crystal & space group & system & functional & remark & result & observed \\
\hline
CsCl-type CuY & - & - & PET-OMAD-S (machine-learned potential) & - & Hill shear modulus 33.67 GPa; Hill-averaged Young's modulus 87.45 GPa; elastic modulus C11 111.9 GPa; elastic modulus C12 52.63 GPa; elastic modulus C44 36.68 GPa; Hill-averaged Poisson ratio 0.299 & C11 113.4 GPa (300 K, experiment quoted from Morris et al. 2004), C12 48.4 GPa (300 K, experiment quoted from Morris et al. 2004), C44 31.9 GPa, Poisson's ratio 0.3 (from measured elastic constants) \\
orthorhombic N3NbTiZr & Imm2 & (010) surface, 6.6 Å thick & PBE & - & specific surface energy 1.27 J/m² & - \\
monoclinic MoN4W3 & Cm & neutral N vacancy (next to 6 W), 24 atoms/cell & PBE & - & average outward relaxation of the first-neighbor shell around the defect -0.027 Å; maximum change in position of a host atom 0.043 Å & - \\
In6S2Se3Te & - & two-dimensional structure & PBE & - & CBM depth below vacuum 4.52 eV & - \\
RbKSr6 & P-6m2 & - & PBEsol & - & E_f 0.12 eV per atom & - \\
tetragonal GeLaSi & I-4m2 & (100) surface, 8.6 Å thick & r²SCAN & doubtful: it includes the strain energy of another functional's geometry & specific surface energy 0.97 J/m² & - \\
monoclinic In4S2SeTe & Cm & two-dimensional structure, 2-layer stack & PBE+D3(BJ) & - & cleaving energy 0.28 J/m² & - \\
monoclinic Sb4Se3Te3 & C2/m & two-dimensional structure, 2-layer stack & HSE06 & - & CBM depth below vacuum 4.56 eV & - \\
monoclinic GePt2Si & Pm & Sb-on-Ge substitution (site 3 of 4), 12.5% Sb doping & r²SCAN & - & D(E) averaged from about 0.4 eV below to about 0.4 eV above E_F 0.272 states/eV per atom & - \\
trigonal MgO4Zn3 & P3m1 & Cu-on-Mg substitution, 1 out of 4 & PBEsol & - & total spin moment m_s of the cell 0.999 Bohr magnetons; largest atomic spin magnetic moment 0.579 Bohr magnetons & - \\
MgCd2Zn3O6 & R3 & Cu substituting for Cd (site 2 of 2), 1 in 4 & PBE & - & calculated energy of the lowest unoccupied state relative to the highest occupied state 0.000 eV & - \\
Bi2STe2 & - & two-dimensional structure & HSE06 & - & calculated energy gap 1.55 eV & - \\